First-principles data

Ruddlesden-Popper Ba2SnO4 [No. 139] ((001) plane strained biaxially by -1.6%) was studied in r2SCAN, where its computed minimum direct energy gap equals 3.899 eV.
Experimentally, unstrained GeSe2O6 (P21/c) has a band gap of 5.27 eV (powder, optical diffuse reflectance). Within PBEsol0, GeSe2O6 [No. 14] ((100) plane strained biaxially by -1%) is found to have a computed minimum direct energy gap of 6.590 eV.
Within HISS, Cu2CdSiSeTe3 [No. 8] ([100] axis strained by -3%, remaining dimensions unchanged) is found to have a frequency of the lowest Γ-point optical mode (negative values denote imaginary frequencies) of 47.03 cm⁻¹.
Within HSE06, PbBe2ZnSe4 [No. 6] is found to have a calculated density of 5.492 g/cm³, a mean distance to the closest neighbouring atom of 2.342 Å, an a-axis length of 6.603 Å, a b lattice parameter of 3.836 Å, a lattice constant c of 7.271 Å and an angle between the a and c axes of the conventional cell of 95.33 deg.
Cd2Pb2SnS5 [No. 160] (lattice parameters set to Mg2Pb2SnS5 values) was studied in TASK, where its computed minimum direct energy gap equals 1.506 eV.
Within SCAN, HfAu [No. 123] is found to have a (ρλ)_ab of 5.908 10⁻¹⁶ Ω m² and a ρλ along the c-axis of 8.715 10⁻¹⁶ Ω m².
In experiments on NiS (P63/mmc), the density is 5.5 g/cm³ (NiAs type) and a = 3.439, c = 5.348 Å (β, NiAs type, powder, quenched from 485 °C, Guinier X-ray diffraction). Within PBEsol, alpha-NiS [No. 194] is found to have a calculated density of 5.911 g/cm³, a mean distance to the closest neighbouring atom of 2.340 Å, an a-axis length of 3.405 Å, a lattice constant c of 5.077 Å and a shortest interatomic distance involving Ni of 2.340 Å.
Within OFR2, Ba2ZnO2Br2 [No. 12] is found to have a computed band gap of 3.96 eV.
Within LDA, MgYPdAg [No. 216] is found to have an average volume per atom of 18.7 Å3/atom.
ScLaSi2 [No. 38] was studied in PBEsol, where its computed band gap equals 0.00 eV.
Within rVV10, CaMnAs [No. 129] is found to have a bulk elastic modulus of 64 GPa.
Within PBEsol, GaB3As3Bi [No. 156] is found to have a bulk elastic modulus of 97 GPa.
Within PET-OMat-S (machine-learned potential), TiV2Co6Sn3 [Immm] (at 8 GPa) is found to have a frequency of the lowest Γ-point optical mode (negative values denote imaginary frequencies) of 95.61 cm⁻¹.
Ca2AuP [No. 160] was studied in PBEsol, where its computed minimum direct energy gap equals 0.540 eV.
Within r2SCAN, Hg4Mg2SeTe5 [Cm] is found to have an average electron effective mass of 0.04 m_e.
InAl2GaBAs5 [No. 8] ((001) plane strained biaxially by +3%) was studied in PBEsol, where its elastic strain energy equals 14.37 meV atom⁻¹ and its average of the two in-plane principal stresses (tension taken as positive) equals 3.426 GPa.
Within LDA, CaPd2GeSi [No. 107] is found to have a DOS within ~0.2 eV of EF of 0.515 states/eV per atom.
Within PET-MAD-S 1.6 (machine-learned potential), LaAuGa2 [No. 166] ((0001) plane strained biaxially by +3%) is found to have an average volume per atom of 22.8 Å3/atom.
Within r2SCAN, Y2RhPd [No. 225] is found to have a DOS within ~0.2 eV of EF of 0.502 states/eV per atom, a ⟨vF⟩ of 6.860 10⁵ m/s, a directionally averaged bare plasma frequency of 5.694 eV and a mean ρ0 × λ over crystal directions of 11.01 10⁻¹⁶ Ω m².
Hg2AgAlTe4 [No. 121] was studied in MVS, where its hole eff. mass (directional harmonic avg.) equals 0.437 m_e.
Within PET-OMAD-S (machine-learned potential), AgCuAl2 [No. 25] is found to have a bulk elastic modulus of 105 GPa.
Lu2Hf2O7 [C2/m] (on the lattice of La2Hf2O7) was studied in HSE06, where its frequency of the lowest Γ-point optical mode (negative values denote imaginary frequencies) equals 74.23 cm⁻¹.
Within HSE06, Pd3NiSi2 [No. 115] is found to have an average volume per atom of 14.5 Å3/atom.
Within PBEsol, Ag8InSn3 [Imm2] is found to have an average volume per atom of 18.8 Å3/atom.